First-principles data

Ba3Sr3Pb2SbGe3 (C2) was studied in GGA-PBEsol, where its calculated band gap equals 0.00 eV.

Within LDA, TlZnI3 (C2/m) is found to have a calculated band gap of 2.51 eV.

Rb2Cu2STe (Amm2) (uniaxially strained by -3% along [010]) was studied in HSE, where its calculated band gap equals 2.47 eV.

Within TPSS, K2AgYb3S6 (C2/m) (remark: 4f levels left out) is found to have a calculated band gap of 2.32 eV.

Within r²SCAN, Al3B2Sb5 (I-4m2) is found to have a calculated band gap of 0.40 eV.

Within HSE, C3Si (Pmma) ((001) in-plane biaxial strain of +1.5%) is found to have a calculated band gap of 1.68 eV.

Within LDA (VWN), In4P2BiSb (Pmm2) (uniaxial [100] strain of -1.5%, laterally clamped) is found to have a calculated band gap of 0.00 eV.

Within HSE, Bi2Si3O9 (P63/m) is found to have a calculated band gap of 5.04 eV.

MoCo4Al5 (P4/mmm) was studied in LAK, where its calculated band gap equals 0.00 eV.

Within r²SCAN, Ti3MoSi4 (Pmmm) (+1.5% biaxial strain in the (001) plane) is found to have a calculated band gap of 0.00 eV.

In experiments on unstrained Ga2S3 (monoclinic, Cc), the band gap is 3.05 eV (single crystal, 300 K, thermoreflectance). alpha′-gallium(III) sulfide (Cc) ((001) in-plane biaxial strain of +2.4%) was studied in GGA-PBEsol, where its calculated band gap equals 1.64 eV.

Hf2RuAl3 (P63/mmc) (uniaxially strained by +1.2% along [11-20]) was studied in HSE, where its calculated band gap equals 0.00 eV.

Cd7HgS7Se (R3m) (uniaxially strained by -1% along [0001]) was studied in HSE, where its calculated band gap equals 1.15 eV.

RuNi3Ge2Si2 (Amm2) (+1% uniaxial strain along [010]) was studied in GGA-PBEsol, where its calculated band gap equals 0.00 eV.

Within optB88-vdW, RuTeCl (P-1) (P-1-type order, 54% pairs of dissimilar atoms) (remark: doubtful: the cells may differ in a second way, such as a distortion that only some of them made, so their differences needn't come from the stated change) is found to have a calculated band gap of 0.18 eV.

Within HSE, zincblende cobalt mononitride ((110) in-plane biaxial strain of +2%) is found to have a calculated band gap of 0.00 eV.

In the lab, unstrained Zn2TiO4 (cubic inverse spinel, Fd-3m) shows an optical gap of 3.44 eV (direct Tauc plot, phase assigned within multiphase powder, diffuse reflectance Tauc plot). Within GGA-PBEsol, Zn2TiO4 (zinc orthotitanate) (P4322) ((001) in-plane biaxial strain of +1.5%) is found to have a calculated band gap of 2.37 eV.

Within rev-vdW-DF2, Hf3S5Te (P3m1) (applied [11-20]–[0001] shear of +1.5%) is found to have a calculated band gap of 0.00 eV.

Au3Sb2 (Ibam) was studied in HSEsol, where its calculated band gap equals 0.00 eV.

Within evGW0@r2SCAN, C2H4N2Se2 (P21/c) is found to have a calculated band gap of 3.91 eV.

Al8SiCN4S2 (Amm2) was studied in LAK, where its calculated band gap equals 0.00 eV.

Experimentally, unstrained Li3N (P6/mmm) has a band gap of 2.2 eV (300 K). β-Li3N (P63/mmc) (+3% shear strain between [11-20] and [1-100]) was studied in LDA, where its calculated band gap equals 1.11 eV.

Within r2SCAN+D3(BJ)-ATM, C10H8N2S2 (P21/c) (at 3 GPa) is found to have a calculated band gap of 2.64 eV.

Zr2NiSi (P-1) was studied in r²SCAN, where its calculated band gap equals 0.00 eV.

When Nb3Au (A15, Pm-3n) is measured, the band gap is 0 eV (a metal, no gap). Within HSE12, Nb3Au (P4/nmm) is found to have a calculated band gap of 0.00 eV.

Within MS1, Ag3CuAl4 (Pmmm) is found to have a calculated band gap of 0.00 eV.

TaPt2Pd (Pmmn) ((001) in-plane biaxial strain of -0.8%) was studied in r²SCAN, where its calculated band gap equals 0.00 eV.

ordered W0.75Mo0.25O3 (I4mm) ((110) in-plane biaxial strain of +1%) was studied in GW (G0W0@r2SCAN), where its calculated band gap equals 1.13 eV.

Within GGA-PBEsol, CaCuFeGe2 (I-4m2) ((001) in-plane biaxial strain of -2.4%) (remark: not the ground state) is found to have a calculated band gap of 0.00 eV.

CuAgAl2Te4 (P1) was studied in GGA-PBEsol (remark: doubtful: the gap is so narrow that the bands may be crossed or inverted), where its calculated band gap equals 0.05 eV.

Ca4FeNi2C5 (C2/m) (+1.5% biaxial strain in the (001) plane) was studied in HSE (remark: not the ground state), where its calculated band gap equals 0.00 eV.

Within r²SCAN, PbSbAsO6 (P312) (on the lattice of BaSbAsO6) is found to have a calculated band gap of 2.95 eV.